Computed values

Q: What does r2SCAN+D3(BJ) give for 2H-TaS2 (P63/mmc)?
A: The a is 3.319 angstrom and the c-axis lattice parameter is 12.11 angstrom.
Measurements on it find a = 3.315, c = 12.1 Å (2H(a)).

Task: estimate the DFT (PBEsol) result for hexagonal AsBrHg3S4 (P63mc).
Answer: a 7.442 angstrom and c-axis lattice parameter 9.294 angstrom
In the lab, it shows a = 7.437, c = 9.347 Å (single crystal, 293 K, single-crystal X-ray diffraction).

Task: estimate the r2SCAN+D3(BJ) result for V substituting for Mo (next to 2 S, 3 Se and 1 Te) in Mo4S2Se5Te (Pm) (1 in 16).
Answer: a 5.712 angstrom, b 3.302 angstrom, c-axis lattice parameter 12.95 angstrom, average nearest-neighbor distance at the 6-coordinate dopant site 2.467 angstrom and relative change in volume per atom -0.571 %

Task: estimate the DFT (r2SCAN) result for orthorhombic Al3Cu2Ir2Ni (Cmm2).
Answer: a 5.199 angstrom, b 7.611 angstrom and c-axis lattice parameter 5.231 angstrom

Q: What does DFT (PBEsol) give for hexagonal CoMn5 (P-62m)?
A: The a is 4.254 angstrom, the c-axis lattice parameter is 3.904 angstrom, the density is 9.057 g/cc, the ⟨dNN⟩ is 2.411 angstrom and the shortest interatomic distance d_min is 2.409 angstrom.

Task: estimate the rVV10 result for monoclinic platinum ditelluride (C2/m).
Answer: a 7.011 angstrom, b 4.046 angstrom and c-axis lattice parameter 6.402 angstrom

Q: What does DFT (r2SCAN) give for YSc2Sb3 (I4/mmm)?
A: The a is 4.251 angstrom, the c-axis lattice parameter is 17.95 angstrom, the density is 5.571 g/cc, the ⟨dNN⟩ is 2.947 angstrom and the shortest interatomic distance d_min is 2.923 angstrom.

Q: What does DFT (r2SCAN) give for rhombohedral Pt3RhSb8 (R-3)?
A: The a is 9.183 angstrom and the c-axis lattice parameter is 11.20 angstrom.

Q: What does r2SCAN+rVV10 give for monoclinic hafnium tritelluride (P21/m)?
A: The a is 5.898 angstrom, the b is 3.899 angstrom and the c-axis lattice parameter is 10.18 angstrom.
In the lab, HfTe3 (P21/m) shows a = 5.88, b = 3.9, c = 10.063 Å (monoclinic ZrSe3-type, 295 K, powder XRD, on the paper's own axes).

Task: estimate the hybrid DFT (HSE06) result for Nb on the Cu site in cubic copper(I) tetracyanoborate (P-43m) (1 of 4 replaced).
Answer: a 5.463 angstrom, average nearest-neighbor distance at the 4-coordinate dopant site 2.041 angstrom and relative change in volume per atom 1.427 %

Q: What does hybrid DFT (HSE06) give for Br on the Cl site (site 2 of 2) in rhombohedral CaCl6Na2Pb (R3) (1 of 18 replaced)?
A: The a is 7.147 angstrom, the c-axis lattice parameter is 19.18 angstrom, the average nearest-neighbor distance at the 4-coordinate dopant site is 2.960 angstrom and the relative change in volume per atom is 0.924 %.

Q: What does r2SCAN+D3(BJ) give for Br on the S site in trigonal S2Se2SnTa (P-3m1) (1 of 8 replaced)?
A: The a is 3.601 angstrom, the c-axis lattice parameter is 12.33 angstrom, the average nearest-neighbor distance at the 3-coordinate dopant site is 2.829 angstrom and the relative change in volume per atom is 2.824 %.

Task: estimate the DFT (r2SCAN) result for L12 AuAg3 (Pm-3m).
Answer: a 4.106 angstrom, density 12.48 g/cc, ⟨dNN⟩ 2.904 angstrom and average distance d_avg from Ag to the 12 nearest atoms 2.904 angstrom

Task: estimate the HSE06+D3 result for HfSn3S4Se4 (Cm).
Answer: a 12.53 angstrom, b 7.454 angstrom, c-axis lattice parameter 6.458 angstrom, density 5.389 g/cc, ⟨dNN⟩ 2.570 angstrom and β (conventional cell) 90.04 deg

Q: What does DFT (r2SCAN) give for Li on the Cu site in rhombohedral CoCuMo3Nb3 (R3) (1 of 4 replaced)?
A: The a is 7.038 angstrom, the c-axis lattice parameter is 8.649 angstrom, the average nearest-neighbor distance at the 12-coordinate dopant site is 2.799 angstrom and the relative change in volume per atom is 0.114 %.

Q: What does DFT (r2SCAN) give for Ti on the Ga site in chalcopyrite silver gallium diselenide (1 of 8 replaced)?
A: The a is 6.003 angstrom, the c-axis lattice parameter is 11.11 angstrom, the average nearest-neighbor distance at the 4-coordinate dopant site is 2.472 angstrom and the relative change in volume per atom is 0.538 %.

Q: What does DFT (r2SCAN) give for trigonal CGe4Sn3 (P3m1)?
A: The a is 4.049 angstrom and the c-axis lattice parameter is 13.53 angstrom.

Task: estimate the DFT (r2SCAN) result for monoclinic AgMnO2 (C2/m) (remark: not the ground state).
Answer: a 5.573 angstrom, b 2.896 angstrom and c-axis lattice parameter 6.344 angstrom

Task: estimate the DFT (r2SCAN) result for orthorhombic NSnTi3 (Cmcm).
Answer: a 3.120 angstrom, b 11.37 angstrom and c-axis lattice parameter 8.429 angstrom

Task: estimate the DFT (r2SCAN) result for Ge substituting for As (site 2 of 4) in Mn4As6S3 (R3m) (1 in 12).
Answer: a 6.772 angstrom, c-axis lattice parameter 16.52 angstrom, average nearest-neighbor distance at the 4-coordinate dopant site 2.392 angstrom and relative change in volume per atom -0.218 %

Task: estimate the DFT (r2SCAN) result for W on the Pb site in β-lead(IV) oxide (P42/mnm) (1 of 8 replaced).
Answer: a 4.981 angstrom, c-axis lattice parameter 3.416 angstrom, average nearest-neighbor distance at the 6-coordinate dopant site 1.941 angstrom and relative change in volume per atom 0.172 %

Q: What does DFT (PBEsol) give for Bi on the Nb site in cubic niobium stannide (1 of 24 replaced)?
A: The a is 5.284 angstrom, the average nearest-neighbor distance at the 14-coordinate dopant site is 3.149 angstrom and the relative change in volume per atom is 1.624 %.

Task: estimate the DFT (r2SCAN) result for Pd substituting for Ti in half-Heusler TiPtGe (F-43m) (1 in 8).
Answer: a 5.963 angstrom, average nearest-neighbor distance at the 4-coordinate dopant site 2.629 angstrom and relative change in volume per atom 0.691 %

Q: What does DFT (r2SCAN) give for tetragonal Ni5SiTi (P4/mmm)?
A: The a is 3.624 angstrom and the c-axis lattice parameter is 6.240 angstrom.

Task: estimate the r2SCAN+D3(BJ) result for HfZrPtTe6 (P3m1).
Answer: a 3.986 angstrom and c-axis lattice parameter 19.01 angstrom

Task: estimate the DFT (r2SCAN) result for Cr on the Mn site in orthorhombic Al6Mn (Cmcm) (1 of 4 replaced).
Answer: a 7.503 angstrom, b 6.415 angstrom, c-axis lattice parameter 8.771 angstrom, average nearest-neighbor distance at the 10-coordinate dopant site 2.547 angstrom and relative change in volume per atom 0.892 %

Task: estimate the hybrid DFT (HSE06) result for monoclinic CrF8Sc2 (C2/m).
Answer: a 8.555 angstrom, b 6.513 angstrom, c-axis lattice parameter 5.224 angstrom, density 3.434 g/cc, ⟨dNN⟩ 2.028 angstrom and β (conventional cell) 102.4 deg

Q: What does DFT (r2SCAN) give for Zr on the Sc site in tetragonal BiRuSc2 (P4/mmm) (1 of 16 replaced)?
A: The a is 3.265 angstrom, the c-axis lattice parameter is 7.937 angstrom, the average nearest-neighbor distance at the 13-coordinate dopant site is 3.125 angstrom and the relative change in volume per atom is 0.086 %.

Task: estimate the DFT (r2SCAN) result for triclinic Pd13Pt2 (P-1).
Answer: a 6.183 angstrom, b 6.185 angstrom and c-axis lattice parameter 6.763 angstrom

Task: estimate the DFT (PBEsol) result for Ru on the Ge site in L21 Co2GeMn (1 of 8 replaced).
Answer: a 5.671 angstrom, average nearest-neighbor distance at the 8-coordinate dopant site 2.467 angstrom and relative change in volume per atom 0.957 %

Task: estimate the DFT (r2SCAN) result for monoclinic Al7Co (P2/m).
Answer: a 4.690 angstrom, b 2.809 angstrom, c-axis lattice parameter 9.037 angstrom and β (conventional cell) 99.74 deg

Task: estimate the r2SCAN+D3(BJ) result for monoclinic MgO6Sn3Zn2 (Cm).
Answer: a 13.99 angstrom, b 5.362 angstrom and c-axis lattice parameter 5.208 angstrom